Computed values

rock-salt SnS (Fm-3m) was studied in revPBE, where its average volume per atom equals 26 Å³ per atom. Experimentally, SnS (Fm-3m) has a volume of 24.39 Å³/atom (diffraction).